Computed values

SrBi2O6 (space group No. 162), -3% strain applied along the [0001] axis
functional: DFT (PBEsol)
static dielectric constant: 11.6

cubic perovskite yttrium orthoaluminate (space group No. 221)
functional: DFT (PBE)
formation enthalpy: -3.17 eV atom⁻¹
experimental value: YAlO3 (perovskite, Pnma): formation enthalpy -1813.4 kJ/mol (298 K)

InGaN2 (space group No. 156), under 3 GPa pressure
functional: DFT (PBEsol)
volume strain εV: -1.850 %

Nb2TiVO8 (space group Cm), +1.5% uniaxial strain along [010], other dimensions held
functional: DFT (PBEsol)
avg. NN distance rNN: 1.901 Å
shortest V–X distance (X in the first shell): 1.859 Å
longest V–neighbour distance in the first coordination sphere: 2.193 Å

Ta4Nb3C7 (space group No. 160), under biaxial strain of +2% in the (0001) plane
functional: vdW-DF-C09
density of electronic states g(E) within roughly 0.4 eV on either side of the Fermi level: 0.336 states/eV per atom

Cd3SeTe2 (space group No. 5), under biaxial strain of +1.5% in the (001) plane
functional: DFT (PBEsol)
longest Te–neighbour distance in the first coordination sphere: 2.842 Å
strain perpendicular to the (001) plane: -1.647 %

PtSb (space group No. 194), constrained to the PtBi lattice
functional: DFT (PBE)
avg. NN distance rNN: 2.847 Å
mean distance d_avg of the 6 nearest atoms from the Sb site: 2.912 Å

LaNiBN (space group No. 129), under biaxial strain of +1.6% in the (110) plane
functional: CHGNet 0.3.0 (machine-learned potential)
total energy per atom referenced to zero strain: 3.673 meV/atom
mean in-plane normal stress in the tension-positive convention: 2.424 GPa

ScAl2B2N5 (space group No. 160)
functional: DFT (r2SCAN)
V/N: 9.4 Å³ per atom

Au2Ag (space group No. 194)
functional: WC
remark: doubtful: it includes the strain energy of another functional's geometry
formation enthalpy: 0.03 eV atom⁻¹

rock-salt HfN (space group Fm-3m)
functional: DFT (PBEsol)
remark: without LO-TO splitting
top zone-centre optical mode: 512 1/cm

Ta5TiC3N3 (space group Imm2)
functional: DFT (PBE)
density of electronic states g(E) within roughly 0.4 eV on either side of the Fermi level: 0.438 states/eV per atom

3C-gallium phosphide, sheared by +3% between the [110] and [001] axes
functional: HSE06@PBE
calculated lowest direct band-gap energy E_dir: 2.638 eV
experimental value: unstrained GaP (F-43m): smallest direct gap 2.9 eV (300 K)

Nb2TiWO8 (space group No. 8), under 3 GPa pressure
functional: DFT (PBEsol)
density of electronic states g(E) within roughly 0.4 eV on either side of the Fermi level: 0.300 states/eV per atom

tungsten disulfide (space group No. 194)
functional: GW (G0W0 from PBEsol)
calculated bandgap: 1.34 eV
experimental value: band gap 1.35 eV (2H)

NiSi (space group Pmmn)
functional: rev-vdW-DF2
remark: doubtful: it relaxed to a cell whose proportions differ from the given one's by over 8%
lowest Γ-point phonon frequency excluding acoustic modes (imaginary reported as negative): 179.9 1/cm

ReWS2Se2 (space group No. 156), under 4.5 GPa pressure
functional: PBE+D3(BJ)
a-axis length: 3.142 Å
lattice constant c: 12.05 Å
density: 9.546 g/cm3
avg. NN distance rNN: 2.430 Å
shortest W–X distance (X in the first shell): 2.392 Å
longest W–neighbour distance in the first coordination sphere: 2.518 Å

zinc-blende GaSb (space group F-43m), +2.4% biaxial strain in the (110) plane
functional: DFT (r2SCAN)
V/N: 29.9 Å³ per atom

wurtzite indium nitride
functional: WC
formation enthalpy: 0.01 eV atom⁻¹
experimental value: formation enthalpy -4.2 kcal/mol, or -0.0911 eV/atom (298 K)

ZrNbN2 (space group P3m1)
functional: DFT-LDA
DOS at EF: 0.809 states/eV per atom
mean carrier speed at the Fermi energy: 2.702 10⁵ m/s

HfTi2N3 (space group No. 164), -0.5% strain applied along the [0001] axis
functional: DFT (PBEsol)
density of electronic states g(E) within roughly 0.2 eV on either side of the Fermi level: 0.345 states/eV per atom
total energy per atom referenced to zero strain: 0.305 meV/atom
uniaxial normal stress (compression negative): -1.892 GPa

TiVO4 (space group No. 65), constrained to the CrVO4 lattice
functional: DFT (PBEsol)
net spin moment: 0.17 μB/atom

SrCaF4 (space group No. 166), under biaxial strain of +3% in the (0001) plane
functional: B3LYP
calculated lowest direct band-gap energy E_dir: 9.366 eV

BaCaTi2O6 (space group No. 6), constrained to the BaSrTi2O6 lattice
functional: DFT (PBE)
avg. NN distance rNN: 2.026 Å
mean distance d_avg of the 12 nearest atoms from the Ca site: 2.813 Å